First-principles data

- Ru4FeGa5 (space group P4/mmm), (110) surface, 6.3 Å film: HSEsol (remark: doubtful: it includes the strain energy of another functional's geometry) surface energy σ 1.90 J/m2
- orthorhombic MgZnAl4O8 (space group Amm2, orthorhombic): LDA (remark: doubtful: it includes the strain energy of another functional's geometry) formation energy per atom -3.13 eV atom⁻¹
- tetragonal FeCu8 (space group I4/mmm, tetragonal), (001)-oriented surface, 5.3 Å thin film: r2SCAN (remark: not the ground state) nearest-neighbor distance averaged over all atoms 2.503 Å, distance between the top and bottom atomic planes of the slab 3.675 Å, shortest nearest-neighbor distance 2.489 Å
- cubic Nb3Rh (space group Pm-3n, cubic), substitutional tungsten impurity at the niobium site, W doping level: 8.33%: HSE06 near-Fermi-level density of states (DOS, window half-width ≈ 0.4 eV) 0.587 states/eV per atom
- monoclinic CaSc4Se5 (space group C2/m, monoclinic), substitutional yttrium impurity at the scandium site (site 1 of 2), site fraction 1/12: PBEsol ΔE_sub -0.29 eV
- La2NiAl4Ge2 (space group I4/mmm), (101) surface, 4.1 Å film: r2SCAN near-Fermi-level density of states (DOS, window half-width ≈ 0.2 eV) 0.891 states/eV per atom
- tetragonal LaRhP (space group I41md, tetragonal), substitutional carbon impurity at the phosphorus site, site fraction 1/10: HSE06 near-Fermi-level density of states (DOS, window half-width ≈ 0.4 eV) 0.405 states/eV per atom
- Ti3Zn2N (space group P4132), (001) surface, 8.4 Å film: HSE06 (remark: doubtful: it includes the strain energy of another functional's geometry) surface energy σ 2.16 J/m2
- orthorhombic Ga2Al2As3Sb (space group Cmm2, orthorhombic), neutral vacant arsenic site (site 2 of 2), supercell size: 32 atoms, reference: pure elements: r²SCAN+SOC (remark: doubtful: it includes the strain energy of another functional's geometry) energy of formation 3.66 eV
- Ti3IrCo2 (space group P-3m1), (10-10) surface, 7.3 Å film: vdW-DF-cx (remark: doubtful: it includes the strain energy of another functional's geometry) surface energy σ 2.60 J/m2
- rhombohedral Ba2AuP (space group R-3m, rhombohedral), neutral native barium interstitial, supercell size: 28 atoms, reference: pure elements: LDA (remark: doubtful: it includes the strain energy of another functional's geometry) energy of formation -0.57 eV
- monoclinic LuInI6 (space group C2, monoclinic): mBEEF (remark: doubtful) CBM effective mass 1.66 m_0
- SrAu2Al2 (space group P4/nmm): HSE06 computed band gap E_g 0.00 eV
- tetragonal Ta4W5 (space group I4/mmm, tetragonal), (101)-oriented surface, 6.1 Å thin film: r2SCAN surface energy σ 3.58 J/m2
- monoclinic strontium tungsten oxide (SrWO4) (space group C2/c, monoclinic), substitutional nickel impurity at the tungsten site, site fraction 1/4: AM05 (remark: doubtful: it includes the strain energy of another functional's geometry) ΔE_sub 10.72 eV
- AuAg2Sn (space group I-4m2), Cu substituting for Au, 1 in 8: PBEsol ΔE_sub 0.52 eV
- tetragonal MnNi5Sb (space group P4/mmm, tetragonal), substitutional iron impurity at the manganese site, site fraction 1/4: PBEsol near-Fermi-level density of states (DOS, window half-width ≈ 0.4 eV) 0.872 states/eV per atom, spin polarization near the Fermi level 11.53 %, total spin magnetic moment of the cell 18.08 Bohr magnetons, largest local spin magnetic moment μ_spin 3.199 Bohr magnetons
- Ge7C (space group P-43m): LDA near-Fermi-level density of states (DOS, window half-width ≈ 0.4 eV) 0.114 states/eV per atom
- monoclinic Co2Pd2Ni5 (space group C2/m, monoclinic): HISS (remark: doubtful: the cell isn't fully relaxed) volume per atom 13.0 Å^3/atom
- monoclinic Ca2WO5 (space group C2, monoclinic): LDA (remark: doubtful) hole effective mass m_h* harmonically averaged over directions 2.294 m_0
- hexagonal RhSn (space group P63/mmc, hexagonal): r2SCAN volume per atom 19.0 Å^3/atom; vs lab value: RhSn (P213): volume 16.90 Å³/atom (diffraction)
- hexagonal potassium hexafluorouranate(IV) (K2UF6) (space group P-62m, hexagonal): r2SCAN magnetic moment per atom 0.22 Bohr magnetons per atom
- tetragonal CoPd4Al5 (space group P4/mmm, tetragonal): PBEsol elastic stiffness constant C13 164.2 GPa, elastic stiffness constant C33 189.4 GPa, elastic stiffness constant C44 95.79 GPa, largest local spin magnetic moment μ_spin 0.514 Bohr magnetons, Poisson's ratio from the Hill-averaged bulk and shear moduli 0.362, longitudinal wave speed c_L in a polycrystal 5.663 km s⁻¹
- rhombohedral VZn3Ga3 (space group R-3m, rhombohedral): PET-MAD-S 1.6 (machine-learned potential) compression modulus 93 GPa